crystal & space group & system & method & result & experiment \\
\hline
Ca2PbSnSi2O10 & P-1 & - & r²SCAN & ρ_calc 5.11 g/cm³; decomposition energy ΔE_d (compound minus competing phases) 13 meV/atom; E_coh 5.57 eV atom⁻¹ & - \\
RuIr2Ge7 & I4/mmm & (111) surface, slab: large & BEEF-vdW, on RPBE's structures & ΔE_CO* (BEEF-vdW) -1.53 eV & - \\
orthorhombic vanadium dioxide fluoride & P212121 & - & r2SCAN+rVV10 & rigidity modulus 29 GPa; Young's modulus E 71 GPa & - \\
Ta3Pt2 & I4/mmm & - & r²SCAN & K_0 235 GPa & - \\
tetragonal TaRu4Al3(100) & P4/mmm & - & r²SCAN & surface energy γ 2.65 J/m2 & - \\
trigonal Pt4CuB2 & P-3m1 & - & r²SCAN & E_form -0.16 eV atom⁻¹ & - \\
BaMgTe2 & Pnma & - & r2SCAN+rVV10 & net magnetic moment μ 0.00 μ_B/atom & - \\
rhombohedral Ba3Mg2 & R-3 & - & r²SCAN & E_form 0.00 eV atom⁻¹ & - \\
orthorhombic Be2Ga5P5Se2 & Imm2 & - & r2SCAN, without spin-orbit coupling, over all directions & CBM effective mass 0.45 m0 & - \\
orthorhombic PtSbI(001) & Pmmn & - & r2SCAN+D3 & surface energy γ 0.16 J/m2 & - \\
tetragonal Ti8Pt8GaGe4Si3 & I-4m2 & - & r²SCAN & V/N 17.3 A^3/atom & - \\
hexagonal LiHg2 & P6/mmm & - & r²SCAN & rigidity modulus 9 GPa; Young's modulus E 24 GPa & - \\
orthorhombic Zr4Si5Se & Cmcm & - & r²SCAN & V/N 17.7 A^3/atom & - \\
RbMo2O6 & Cmmm & (010) surface & r²SCAN & work function 1.46 eV & - \\
Ag2Hg2SiSeS4 & P1 & - & r²SCAN & net magnetic moment μ 0.00 μ_B/atom & - \\
orthorhombic TcIrAl3 & Cmcm & - & r²SCAN & E_form -0.75 eV atom⁻¹ & - \\
YMg7 & Cmcm & (010) surface & r²SCAN & surface energy γ 0.63 J/m2 & - \\
orthorhombic Rb2CdO2(021) & Pbcn & - & r2SCAN+rVV10 & surface energy γ 0.53 J/m2 & - \\
paraelectric barium aluminum oxide & - & - & r²SCAN & E_form -3.32 eV atom⁻¹ & BaAl2O4 (P63): formation enthalpy -2324 kJ/mol (298 K, Kubaschewski's thermochemical tables) \\
monoclinic Nb2Mo2O11 & P21/c & - & r²SCAN & ρ_calc 4.34 g/cm³; decomposition energy ΔE_d (compound minus competing phases) 11 meV/atom; E_coh 6.14 eV atom⁻¹ & - \\
monoclinic Hf10Ta2Be4HgSi8Te4 & C2/m & - & r2SCAN+rVV10 & E_form -0.73 eV atom⁻¹ & - \\
rhombohedral Ca2BiTaO6 & R3 & - & r²SCAN & V/N 14.0 A^3/atom & - \\
Zr2NbCTe & Cmcm & - & GGA-PBEsol & K_0 148 GPa & - \\
tetragonal MgTaN2 & I41/amd & - & r²SCAN & V/N 10.2 A^3/atom & - \\